Task: estimate the r2SCAN result for Li2AgZn (space group P4/mmm) (6 GPa).
Answer: unit-cell edge length a 3.097 angstrom, c-axis lattice parameter 5.588 angstrom, mass per unit volume 5.796 g/cc, ⟨dNN⟩ 2.591 angstrom and Li-site bond length averaged over the 12 nearest neighbours 2.714 angstrom

Q: What does r²SCAN+rVV10 give for Ba2V3O9 (space group P2_1) (-0.5% biaxial strain parallel to (001))?
A: The total magnetic moment per atom is 0.07 μ_B/atom.

Task: estimate the LDA result for Ti2AlN (space group P6_3/mmc) (uniaxial [1-100] strain of +2%).
Answer: DOS within ~0.2 eV of EF 0.454 states/eV per atom, E_strain 4.554 meV/atom and uniaxial stress σ (positive in tension) 5.796 GPa

Q: What does HISS give for CoInSb (space group F-43m)?
A: The DOS within ~0.2 eV of EF is 0.394 states/eV per atom and the mean carrier speed at the Fermi energy is 7.969 10⁵ m/s.

Task: estimate the PBEsol result for Sc2Co2MnFeGe4 (space group C222) (remark: not the ground state).
Answer: volume per atom 14.6 Å3/atom

Q: What does PET-OMat-S (machine-learned potential) give for Y2NS (space group P6_3/mmc)?
A: The C44 is 82.38 GPa, the Poisson's ratio (Voigt–Reuss–Hill average) is 0.232, the aggregate compressional wave velocity VP is 6.410 km s⁻¹, the polycrystalline shear wave velocity is 3.786 km s⁻¹ and the θD^el is 477.2 K.

Q: What does MACE-MPA-0 (machine-learned potential) give for YNb2B6 (space group P6/mmm) (remark: without LO-TO splitting)?
A: The ω_max(Γ) is 820 cm-1.

Task: estimate the PET-OMat-S (machine-learned potential) result for MgCdSnSe3 (space group Cm).
Answer: volume per atom 24.3 Å3/atom

Q: What does PBEsol give for LiLuSiCO6 (space group R3)?
A: The volume per atom is 11.4 Å3/atom.

Task: estimate the MS-PBEl result for NbSi2 (space group Cmcm).
Answer: volume per atom 14.9 Å3/atom
In the lab, NbSi2 (P6222) shows a volume of 14.60 Å³/atom (diffraction).

Task: estimate the HSEsol result for rhombohedral Bi2Se3 (uniaxial [0001] strain of -3%).
Answer: calculated bandgap energy 0.55 eV
In the lab, unstrained Bi2Se3 (tetradymite, R-3m) shows a band gap of 0.27 eV (298 K).

Q: What does HSE06 give for HfSi (space group Cmcm) (remark: doubtful)?
A: The mean carrier speed at the Fermi energy is 6.338 10⁵ m/s.

Task: estimate the r2SCAN result for K2TeSe3 (space group Cc) (remark: doubtful: it relaxed to a cell whose proportions differ from the given one's by over 8%).
Answer: lowest q = 0 optical phonon frequency ν_opt (minus sign if imaginary) 35.21 cm-1, mean high-frequency relative permittivity 4.175 and zero-frequency electronic refractive index (directional average) 2.043

Q: What does HSE06 give for V7Cr (space group I4/mmm) (+1.5% biaxial strain parallel to (001))?
A: The calculated bandgap energy is 0.00 eV.

Q: What does HSE06 give for YAlCO (space group P63mc)?
A: The volume per atom is 13.3 Å3/atom.

Task: estimate the r²SCANh result for ordered Sn0.5Ge0.5Se2 (space group C2) (uniaxial [100] strain of -3%).
Answer: volume per atom 29.7 Å3/atom

Task: estimate the PBEsol result for PbZn3S2Se2 (space group Cmm2).
Answer: bulk modulus B 47 GPa

Q: What does LDA give for AlGa3GeAs2Se (space group Cm) (remark: doubtful: it includes the strain energy of another functional's geometry)?
A: The enthalpy of mixing ΔH_mix from the I-42m end members Ga4GeAs2Se and Al4GeAs2Se is 1.421 meV/atom.

Task: estimate the r2SCAN result for La2CuZnAl6 (space group P4mm).
Answer: ΔEf -0.50 eV/atom

Task: estimate the r2SCAN result for KScTi2O6 (space group Imm2) (remark: doubtful).
Answer: electron band mass 1.40 m_e

Q: What does SOGGA give for Ca3In6Bi2Sb (space group C2/m)?
A: The DOS within ~0.4 eV of EF is 0.440 states/eV per atom.

Task: estimate the r2SCAN result for SrAgAl2Si (space group Imm2).
Answer: unit-cell edge length a 4.241 angstrom, b-axis length 4.425 angstrom, c-axis lattice parameter 11.09 angstrom, mass per unit volume 4.431 g/cc, ⟨dNN⟩ 2.706 angstrom and average distance d_avg from Ag to the 4 nearest atoms 2.644 angstrom

Q: What does PBEsol give for KMgP (space group P4/nmm)?
A: The volume per atom is 24.4 Å3/atom.

Task: estimate the PET-OMat-S (machine-learned potential) result for TiIrGe (space group P-6m2).
Answer: ΔEf -0.71 eV/atom

Task: estimate the r2SCAN result for Li3VO4 (space group I-42m).
Answer: volume per atom 10.5 Å3/atom
When Li3VO4 (Pmn21) is measured, the volume is 10.65 Å³/atom (diffraction).

Q: What does MACE-MPA-0 (machine-learned potential) give for ordered HgSe0.75S0.25 (space group Amm2)?
A: The volume per atom is 31.7 Å3/atom.

Q: What does PBEsol give for D022 Pd3In (uniaxial [110] strain of +2.25%)?
A: The lowest q = 0 optical phonon frequency ν_opt (minus sign if imaginary) is 137.3 cm-1.

Task: estimate the HSE06 result for Ta2PtAl3 (space group P3m1).
Answer: calculated bandgap energy 0.00 eV

Task: estimate the r2SCAN result for SnSiGe2 (space group Pmm2).
Answer: unit-cell edge length a 4.114 angstrom, b-axis length 4.134 angstrom, c-axis lattice parameter 5.858 angstrom, mass per unit volume 4.867 g/cc, ⟨dNN⟩ 2.492 angstrom and shortest Si–neighbor distance in the first coordination shell 2.451 angstrom

Task: estimate the SG4 result for MgGeAs2 (space group Pna2_1).
Answer: ΔEf -0.18 eV/atom

Q: What does WC give for ordered Cd0.4Zn0.6O (space group Imm2) (remark: doubtful: it includes the strain energy of another functional's geometry)?
A: The ΔEf is -1.26 eV/atom.

Task: estimate the r²SCAN+D3(BJ) result for Y2Sc3In2N7 (space group R3m) (-3% biaxial strain parallel to (0001)).
Answer: E_strain 33.08 meV/atom and direction-averaged in-plane stress σip (positive for tension) -14.78 GPa